Compound & Symmetry & Functional & Formation energy per atom [eV atom⁻¹] & observed \\
\hline
W$_{5}$Si$_{3}$ & I4/mcm & DFT (r2SCAN) & -0.15 & formation enthalpy -134 kJ/mol, or -0.174 eV/atom (single crystal) \\
Ho$_{5}$NiBi$_{2}$ & Pnma & r2SCAN+rVV10 & -0.71 & - \\
Ca$_{3}$Pd$_{7}$Si$_{4}$ & C2/m & DFT (r2SCAN) & -0.79 & - \\
Fe$_{15}$RuP$_{64}$ & C2 & DFT (r2SCAN) & -0.33 & - \\
Ho$_{3}$RhO$_{6}$ & R$\bar{3}$ & DFT (r2SCAN) & -3.19 & - \\
Hf$_{3}$Sn$_{2}$ & P4/mbm & DFT (r2SCAN) & -0.36 & - \\
Nb$_{3}$SeS$_{3}$ & P6$_{3}$/m & r2SCAN+rVV10 & -1.21 & - \\
SrAg$_{2}$GeSe$_{4}$ & I222 & hybrid DFT (HSE06) & -0.79 & - \\
PaPt$_{3}$ & P6$_{3}$/mmc & DFT (r2SCAN) & -1.10 & - \\
Li4ZnSi & P-3m1 & DFT (r2SCAN) & -0.25 & - \\
Mo9Se11 & P63/m & DFT (r2SCAN) & -0.57 & - \\
TiNb2Mo & Fm-3m & DFT (r2SCAN) & -0.02 & - \\
LaGaBi$_{2}$ & P6/mmm & r2SCAN+rVV10 & -0.69 & - \\
NbVP & Pnma & DFT (r2SCAN) & -0.99 & - \\
KAgMg$_{2}$F$_{6}$ & P4/mmm & DFT (r2SCAN) & -3.17 & - \\
Nd$_{2}$AlGe$_{6}$ & C2/m & DFT (r2SCAN) & -0.49 & - \\
FeIr$_{3}$Al$_{4}$ & P4/mmm & DFT (r2SCAN) & -0.84 & - \\
Zr$_{4}$SiC$_{2}$ & Cmcm & DFT (r2SCAN) & -0.89 & - \\
Hf3Zn3N & Fd-3m & DFT (PBEsol) & -0.79 & - \\
Ag$_{2}$GeTe$_{2}$Se & Cmc2$_{1}$ & HSE06+D3 & -0.09 & - \\
Ti$_{3}$Re$_{2}$Cd & P4/mmm & DFT (r2SCAN) & -0.35 & - \\
ZnPbAsP & I2$_{1}$2$_{1}$2$_{1}$ & DFT (r2SCAN) & -0.10 & - \\
C49 TiSi$_{2}$ & Cmcm & DFT (PBEsol) & -0.67 & TiSi2 (Fddd): formation enthalpy -170.9 kJ/mol (powder, high-temperature calorimetry) \\
rutile-type ZrO$_{2}$ & - & hybrid DFT (HSE06) & -3.55 & ZrO2 (monoclinic, P21/c): formation enthalpy -258.1 kcal/mol \\